{"formula": "NbRu2In", "sg": "Fm-3m", "xc": "vdW-DF-cx", "average volume per atom [Å³ per atom]": 15.9}
{"formula": "Hf3N4 (trihafnium tetranitride)", "sg": "C2/m, no. 12", "experimental value": "Hf3N4 (I-43d): volume = 10.75 Å³/atom (diffraction)", "xc": "PET-MAD-S 1.6 (machine-learned potential)", "average volume per atom [Å³ per atom]": 13.0}
{"formula": "CoGeHfLi", "sg": "F-43m, no. 216", "xc": "r2SCAN", "average volume per atom [Å³ per atom]": 13.4}
{"formula": "Cu2MgSSe3Si", "sg": "Cm, no. 8", "case": "Cm order with 67% unlike pairs", "xc": "PBEsol", "average volume per atom [Å³ per atom]": 20.7}